Calculated properties

| crystal | symmetry | case | method | remark | result | measured |
|---|---|---|---|---|---|---|
| Au7Ge | Fm-3m | - | sX-LDA | doubtful | electronic density of states near the Fermi level (within about 0.2 eV) 0.325 states/eV per atom | - |
| Rh<sub>2</sub>W | #139 | - | TM | - | electronic density of states near the Fermi level (within about 0.2 eV) 0.715 states/eV per atom; ⟨v<sub>F</sub>⟩ 5.574 10⁵ m/s | - |
| Y4Po3Te | Pm-3m | - | optB88-vdW | - | volume 31.1 Å³/atom | - |
| Sc<sub>4</sub>Sb<sub>2</sub>PSe | #123 | - | DFT-r2SCAN | - | electronic density of states near the Fermi level (within about 0.2 eV) 0.264 states/eV per atom; G<sub>VRH</sub> 51.35 GPa; E<sub>VRH</sub> 127.1 GPa; elastic constant C<sub>11</sub> 183.5 GPa; elastic constant C<sub>12</sub> 28.82 GPa; elastic constant C<sub>13</sub> 29.67 GPa | - |
| Mo<sub>2</sub>ZrS<sub>8</sub> | #164 | - | DFT (LDA) | - | E<sub>form</sub> -0.55 eV per atom | - |
| Fe3B | Pnma | +2% biaxial strain in the (010) plane, other dimensions held | DFT-HSE06 | - | theoretical bandgap energy 0.00 eV | - |
| PbCd<sub>2</sub>S<sub>3</sub> | #139 | lattice parameters set to Cd<sub>2</sub>HgS<sub>3</sub> values | r2SCAN-L | - | electronic density of states near the Fermi level (within about 0.2 eV) 0.071 states/eV per atom | - |
| Zn<sub>2</sub>Hg<sub>5</sub>Te<sub>7</sub> | #166 | - | DFT-PBEsol | - | volume 25.9 Å³/atom | - |
| CaH<sub>2</sub> | #225 | biaxial ε<sub>∥</sub> = +0.5%, (001) plane | DFT-r2SCAN | - | E(ε) − E(0) 0.137 meV atom⁻¹; average of the two in-plane principal stresses (tension taken as positive) 0.552 GPa | - |
| Al<sub>4</sub>GaN<sub>2</sub>As<sub>3</sub> | #119 | - | PBEsol+D3(BJ) | - | m<sub>e</sub>* 0.18 m₀ | - |
| Sn<sub>4</sub>CdSe<sub>5</sub> | #87 | biaxial ε<sub>∥</sub> = +0.75%, (001) plane | rMS-RPBEl | doubtful: the cells may differ in a second way, such as a distortion that only some of them made, so their differences needn't come from the stated change | E(ε) − E(0) 0.676 meV atom⁻¹; average of the two in-plane principal stresses (tension taken as positive) 0.845 GPa | - |
| Cd6STeSe4 | C2/m | - | revTPSS | doubtful: it includes the strain energy of another functional's geometry | E<sub>form</sub> -0.45 eV per atom | - |
| Ge<sub>2</sub>AlTaO<sub>6</sub> | #146 | - | rev-vdW-DF2 | - | lattice constant a 5.004 Å; c-axis length 19.69 Å; density 5.241 g/cm³; average nearest-neighbor distance 1.942 Å | - |
| Y<sub>2</sub>Sr<sub>2</sub>O<sub>2</sub>S<sub>3</sub> | #12 | - | MACE-MPA-0 (machine-learned potential) | - | wavenumber of the lowest-lying optical phonon at the Brillouin zone centre (negative if imaginary) 82.19 cm⁻¹ | - |
| Nb<sub>2</sub>SeS | #42 | - | DFT (LDA) | doubtful: it includes the strain energy of another functional's geometry | ΔE relative to the Pmm2 ordered structure (25% unlike pairs) 12.73 meV atom⁻¹ | - |
| C<sub>22</sub>H<sub>24</sub>O<sub>4</sub> | #2 | - | SevenNet-l3i5+D3(BJ) (machine-learned potential) | - | volume 9.2 Å³/atom | - |
| Cu<sub>4</sub>ZrMg<sub>2</sub>Ge | #123 | - | DFT-PBEsol | - | wavenumber of the lowest-lying optical phonon at the Brillouin zone centre (negative if imaginary) 69.65 cm⁻¹ | - |
| In<sub>2</sub>B<sub>3</sub>As<sub>3</sub>Sb<sub>2</sub> | #44 | - | SG4 | doubtful: it includes the strain energy of another functional's geometry | E<sub>form</sub> 0.31 eV per atom | - |
| GaN<sub>4</sub> | #12 | - | PET-OMat-S (machine-learned potential) | without LO-TO splitting | highest optical phonon frequency at Γ 1378 cm⁻¹ | - |
| VNb<sub>2</sub>ZrN<sub>4</sub> | #10 | FM state | DFT-HSE06 | - | theoretical bandgap energy 0.00 eV | - |
| Bi<sub>3</sub>RbCs | #69 | - | MVS | - | theoretical bandgap energy 0.00 eV | - |
| rock-salt NaF | Fm-3m | -0.8% biaxial strain in the (001) plane | DFT-PBEsol | - | m<sub>e</sub>* 0.56 m₀ | - |
| C<sub>13</sub>H<sub>9</sub>NSe | #19 | pressurized to 4 GPa | rVV10 | - | volume 8.9 Å³/atom | C13H9NSe (P212121) at ambient pressure: volume 10.91 Å³/atom (163 K, diffraction) |
| BiInSr<sub>2</sub>O<sub>2</sub>Te<sub>3</sub> | #8 | - | DFT-r2SCAN | - | directionally averaged hole effective mass (harmonic mean) 0.432 m₀ | - |
| C<sub>14</sub>H<sub>14</sub>N<sub>4</sub>O<sub>6</sub> | #2 | - | vdW-DF-cx | - | theoretical bandgap energy 1.75 eV | - |
| Co3AlS4 | I-42m | - | DFT-PBEsol | - | volume 15.7 Å³/atom | - |
| MnAlBSnO<sub>6</sub> | #146 | lattice parameters set to HgAlBSnO<sub>6</sub> values | r2SCANh | - | net spin moment 0.50 μB/atom | - |
| Sn<sub>2</sub>RbCsO<sub>3</sub> | #166 | - | DFT-PBEsol | - | median energy of optical transitions 4.374 eV | - |
| Ni<sub>4</sub>CoMn<sub>3</sub> | #139 | - | SevenNet-0 (machine-learned potential) | doubtful: it relaxed to a cell whose proportions differ from the given one's by over 8% | compression modulus 122 GPa | - |
| LiNbO3-type ZnGeO3 | R3c | -0.8% biaxial strain in the (11-20) plane | DFT-HSE06 | - | theoretical lowest direct bandgap 3.750 eV; median energy of optical transitions 12.02 eV | - |
| Mo2W7 | P-3m1 | - | RPA@r2SCAN | - | E<sub>form</sub> 0.01 eV per atom | - |
| Co<sub>8</sub>Nb | #139 | - | SevenNet-0 (machine-learned potential) | - | elastic constant C<sub>44</sub> 92.40 GPa; Hill-averaged Poisson ratio 0.342; polycrystalline longitudinal sound velocity 5.301 km/s; isotropic aggregate V<sub>S</sub> 2.599 km/s; elastic Debye temperature θ<sub>D</sub> 385.8 K | - |